Crystal  Symmetry  Case  experimental value  Method  Remark  Speed of sound (longitudinal, polycrystalline) [km/s]  Shear sound speed (polycrystalline) [km/s]  Debye temperature derived from elastic moduli [K]
cubic copper(I) chloride  F-43m  in the unit cell of CuBr  unstrained CuCl (F-43m): Debye temperature = 179 K; unstrained CuCl (zincblende, F-43m): longitudinal speed of sound = 3.512 km/s (Hill average from single-crystal stiffnesses, ultrasonic pulse), transverse speed of sound = 1.456 km/s (Hill average from single-crystal stiffnesses, ultrasonic pulse)  PET-MAD-S 1.6 (machine-learned potential)  -  3.149  1.819  212.8
Al  Fm-3m  -  longitudinal speed of sound = 6320 m/s (acoustic wave velocities), transverse speed of sound = 3100 m/s (fcc, 293 K), Debye temperature = 375 K  r2SCAN  -  7.235  3.816  504.8
Ti2FeN  P63/mmc  -  -  PBEsol  -  6.901  3.562  529.1
cubic Mo6PdRh  Pm-3  -  -  MACE-MPA-0 (machine-learned potential)  -  5.886  2.705  363.6
triclinic Ge3NiPdRu2Si  P1  P1 configuration, 50% heteroatomic pairs  -  PBEsol  -  5.579  2.904  399.8
cubic Ir7Pb  Fm-3m  -  -  SG4  -  5.129  2.876  387.1
orthorhombic AlFe5Ni6  Immm  -  -  PBEsol  -  6.355  3.443  515.9
cubic AgO6Ra2Re  Fm-3m  -  -  PET-MAD-S 1.6 (machine-learned potential)  -  3.680  1.841  244.8
tetragonal AlFePb  I4mm  -  -  PBEsol  doubtful: two programs disagree under PBEsol  2.586  1.520  194.0
cubic AlAuNb6  Pm-3  -  -  PET-OMAD-S (machine-learned potential)  -  4.881  2.367  307.1
cubic Ge2Ir  Fm-3m  -  -  MACE-MPA-0 (machine-learned potential)  -  4.153  1.549  201.6
cubic AsMgNi  F-43m  -  -  PET-OMat-S (machine-learned potential)  -  5.218  2.806  368.9